Computed values

Ga2NP (P3m1, No. 156) was studied in SOGGA11, where its volume equals 16 A^3/atom.
A15 tantalum metal was studied in r²SCAN+SOC, where its volume equals 18 A^3/atom. Experiment gives Ta (P-421m) a volume of 18.41 Å³/atom (diffraction).
HgZn2S2Te (P3m1, No. 156) was studied in DFT-r2SCAN, where its volume equals 25 A^3/atom.
Within DFT-PBEsol, Ti6Ga2C (P4/mmm, No. 123) (+2% uniaxial strain along [001]) is found to have a volume of 15 A^3/atom.
Within DFT-PBEsol, lanthanum lutetium oxide (P3m1, No. 156) (at 6 GPa) is found to have a volume of 14 A^3/atom.
MoWO5 (I4mm, No. 107) was studied in DFT (LDA), where its volume equals 17 A^3/atom.
WCoPtNi (P-1) was studied in DFT-HSE06, where its volume equals 13 A^3/atom.
SnSi6C (Pm) (-1.5% biaxial strain in the (100) plane) was studied in DFT-PBEsol, where its volume equals 18 A^3/atom.
Within MACE-MPA-0 (machine-learned potential), TiMo2Ir (F-43m, No. 216) is found to have a volume of 15 A^3/atom.
TiV3C4 (Pmm2, No. 25) was studied in AM05, where its volume equals 12 A^3/atom.
Within HSEsol, Hf4ZrN4 (I4/m, No. 87) is found to have a volume of 13 A^3/atom.
Nb2TiMo (Cmm2, No. 35) was studied in MACE-MPA-0 (machine-learned potential), where its volume equals 17 A^3/atom.
niobium gallium carbide MAX phase (P6_3/mmc, No. 194) (+0.8% biaxial strain in the (10-10) plane) was studied in r²SCAN+D3(BJ)-ATM, where its volume equals 14 A^3/atom.
ZnSeSC2O6F6 (R3, No. 146) was studied in SevenNet-0+D3(BJ) (machine-learned potential), where its volume equals 13 A^3/atom.
TaNb2Mo2Rh (I4mm, No. 107) (at 4 GPa) was studied in N12, where its volume equals 16 A^3/atom.
Within DFT-r2SCAN, ScTaB4 (P6/mmm) is found to have a volume of 9 A^3/atom.
Within PET-OMAD-S (machine-learned potential), Ta6CN2 (P312, No. 149) is found to have a volume of 13 A^3/atom.
Within PET-OMat-S (machine-learned potential), BaAuZn2Si (I4mm, No. 107) is found to have a volume of 22 A^3/atom.
Within GAM, stannite CZTSe is found to have a volume of 26 A^3/atom. When it is measured, the volume is 22.93 Å³/atom (diffraction).
Within DFT-HSE06, AgCd2AlTe4 (I-42m, No. 121) (at 1.5 GPa) is found to have a volume of 32 A^3/atom.
SiO2 (Pna21) was studied in DFT-r2SCAN, where its volume equals 15 A^3/atom. When SiO2 (P3221) is measured, the volume is 12.55 Å³/atom (diffraction).
Within DFT-PBEsol, SrMg2As2 (C2/m, No. 12) is found to have a volume of 25 A^3/atom.
Within r²SCAN+SOC, Li7TaO6 (R3, No. 146) (-1.5% biaxial strain in the (11-20) plane) is found to have a volume of 9 A^3/atom.
Y3Fe2Mg (P4/mmm, No. 123) was studied in DFT-HSE06 (remark: doubtful: it relaxed to a cell whose proportions differ from the given one's by over 8%), where its volume equals 25 A^3/atom.